Calculated properties

Formula & Space group & Case & Method & Remark & Result & experimental value \\
\hline
tetragonal In$_{3}$Ga$_{2}$P$_{4}$As & I$\bar{4}$m2, No. 119 & pressurized to 3 GPa & HSE06 & - & calculated E$_{g}$ (direct) 1.681 eV & - \\
trigonal MgHg$_{2}$F$_{6}$ & P$\bar{3}$1m, No. 162 & - & PBEsol & doubtful & calculated band gap 1.7 eV & - \\
tetragonal Ti$_{3}$Mo$_{2}$Al & P4/mmm, No. 123 & - & LDA & - & DOS near E$_{F}$ (about ±0.2 eV) 1.006 states/eV per atom & - \\
cubic potassium tantalate & - & initial symmetry P4mm & HSE06 & - & mass density 7.020 g/cm^3; mean nearest-neighbour distance 2.159 Å; cell parameter a 3.988 Å; minimum pair distance r$_{min}$ around Ta sites 1.994 Å & density = 7.022 g/cm³ (cubic perovskite, calculated from crystal structure), a = 3.989 Å (perovskite) \\
tetragonal BaCrS$_{2}$ & P4/nmm, No. 129 & two-up, two-down spin sequence & HSE06 & - & net spin moment 0.0 μB/atom & - \\
cubic Pb$_{2}$FeNbO$_{6}$ & Fm$\bar{3}$m, No. 225 & - & PBEsol+DMFT & not the ground state & calculated band gap 2.7 eV & PbFe0.5Nb0.5O3 (perovskite, Cm): band gap = 2.55 eV (powder, UV-Vis spectroscopy) \\
K2PdF3Cl & Amm2 & - & WC & - & calculated E$_{g}$ (direct) 1.518 eV & - \\
tetragonal CoNi$_{5}$ & P4/mmm, No. 123 & (001) in-plane biaxial strain of +1.5% & r²SCAN & - & calculated band gap 0.0 eV & - \\
hexagonal Sc$_{3}$Zr$_{3}$MnSb$_{2}$ & P$\bar{6}$2m, No. 189 & - & r²SCAN & - & DOS near E$_{F}$ (about ±0.2 eV) 0.864 states/eV per atom; spin polarization P close to the Fermi level 31.31 %; largest local spin magnetic moment μ$_{spin}$ 2.300 μ_B & - \\
tetragonal Ba$_{4}$Hf$_{3}$O$_{10}$ & I4/mmm, No. 139 & - & HSE06 & - & calculated band gap 5.1 eV & - \\
triclinic C$_{14}$H$_{6}$Mn$_{2}$O$_{6}$ & P$\bar{1}$, No. 2 & pressurized to 1.5 GPa & r²SCAN+D3(BJ) & - & atomic volume 11 Å³ per atom & C14H6Mn2O6 (P-1) at ambient pressure: volume = 12.14 Å³/atom (150 K, diffraction) \\
orthorhombic Ru$_{2}$VO$_{6}$ & Cmmm, No. 65 & - & HSE06 & - & calculated band gap 0.0 eV & - \\
rhombohedral In$_{2}$B$_{2}$N$_{3}$As & R3m, No. 160 & - & PET-OMAD-S (machine-learned potential) & - & enthalpy of formation 0.0 eV atom⁻¹ & - \\
tetragonal CdSn$_{4}$Se$_{5}$ & I4/m, No. 87 & (001) in-plane biaxial strain of -0.75% & rMS-RPBEl & doubtful: the cells may differ in a second way, such as a distortion that only some of them made, so their differences needn't come from the stated change & strain energy 1.007 meV/atom; avg. in-plane stress (+ = tension) -0.921 GPa & - \\
monoclinic Al$_{3}$BAs$_{4}$ & Cm, No. 8 & - & r²SCAN & doubtful: two programs disagree under PBEsol & cell parameter a 12.82 Å & - \\
Rb2O8IBr & I-4m2 & at 2.5 GPa & HSE06 & - & relative volume variation -10.11 % & - \\